When monoclinic Mg2Sc2MoWO8 (space group C2/m, #12) ([010] axis strained uniaxially by +1.5%) is calculated with LC-ωPBE (remark: not the ground state), the calculated band gap E_g is 7.50 eV.

In experiments on In0.5Ga0.5N (alloy, wurtzite, P63mc), the band gap is 1.75 eV (film, 295 K, optical absorption). When tetragonal InGaN2 (space group I-42d, #122) is calculated with HSE06 hybrid DFT, the calculated band gap E_g is 1.50 eV.

When cubic Hf3In (space group Pm-3n, #223) is calculated with HSE06 hybrid DFT, the calculated band gap E_g is 0.00 eV.

We ran DFT (PBEsol) on rhombohedral ZnSiN2 (space group R3m, #160) (same cell size and shape as ZnGeN2) and found that its calculated band gap E_g is 0.28 eV.

In experiments on SrTiO3 (I4/mcm), the band gap is 3.22 eV (perovskite, single crystal, 8 K, photoluminescence). When tetragonal SrTiO3 (space group I4/mcm) is calculated with DFT-LDA, the calculated band gap E_g is 1.83 eV.

When tetragonal KLiWO4 (space group I-4, #82) is calculated with evGW0@PBEsol, the calculated band gap E_g is 7.48 eV.

We ran HSE06 hybrid DFT on rhombohedral In2Al3As4P (space group R3m, #160) and found that its calculated band gap E_g is 1.62 eV.

When Sc3AlN4 (space group Cmmm) (-0.5% biaxial strain in the (001) plane) is calculated with mTASK, the calculated band gap E_g is 1.15 eV.

Measurements on Al2O3 (phase not stated) find a band gap of 8.8 eV (approximate). When Rh2O3(II)-type Al2O3 is calculated with SCAN+rVV10, the calculated band gap E_g is 6.49 eV.

We ran r2SCANh on CaInFeF6 (space group P312) and found that its calculated band gap E_g is 2.46 eV.

We ran DFT-LDA on tetragonal MgYSn2 (space group P4/mmm, #123) (strained +2.25% in shear between [001] and [110]) and found that its calculated band gap E_g is 0.00 eV.

In experiments on ZrTe3 (P21/m), the band gap is 0 eV (monoclinic, a metal, no gap). We ran HSE06+D3(BJ) on monoclinic ZrTe3 (space group P21/m, #11) and found that its calculated band gap E_g is 0.00 eV.

When monoclinic Ag2Sb (space group C2/c, #15) is calculated with SOGGA11, the calculated band gap E_g is 0.00 eV.

When tetragonal Hf4Nb4Ni3Pd (space group I4mm, #107) is calculated with HISS, the calculated band gap E_g is 0.00 eV.

Measurements on SiC (6H, P63mc) at ambient pressure find a band gap of 2.9 eV. We ran r2SCAN+rVV10 on SiC (space group P-6m2) (at 1 GPa) and found that its calculated band gap E_g is 1.95 eV.

When orthorhombic SrCa2SSe2 (space group Immm, #71) is calculated with DD-RSH-CAM+SOC, the calculated band gap E_g is 3.59 eV.

When orthorhombic SnCdSeTe (space group Pmn21, #31) (same cell size and shape as SnGeSeTe) is calculated with rVV10, the calculated band gap E_g is 0.63 eV.

We ran HSE06 hybrid DFT on Na4Ca4AsP3 (space group P-43m) and found that its calculated band gap E_g is 2.42 eV.

We ran HSE06 hybrid DFT on ZnBr3 (space group C2) and found that its calculated band gap E_g is 3.59 eV.

When rhombohedral Zr2Cu3Ga (space group R-3m, #166) is calculated with HSE06 hybrid DFT, the calculated band gap E_g is 0.00 eV.

When monoclinic GeCu2O4 (space group C2/c, #15) ([100] axis strained uniaxially by +1.2%) is calculated with r2SCAN meta-GGA, the calculated band gap E_g is 0.94 eV.

As measured, ZnTe (P63mc) has a band gap of 2.3 eV (nanostructure, micro-photoluminescence of single nanowires at room temperature). We ran DD-r2SCANH on wurtzite ZnTe (space group P63mc, #186) (strained +5.4% in shear between [1-100] and [11-20]) and found that its calculated band gap E_g is 2.31 eV.

We ran HSE06 hybrid DFT on ZnPbSn2S2Se2 (space group P2/m) and found that its calculated band gap E_g is 0.00 eV.

When rhombohedral Ga4C3 (space group R-3m, #166) is calculated with r2SCAN0, the calculated band gap E_g is 2.08 eV.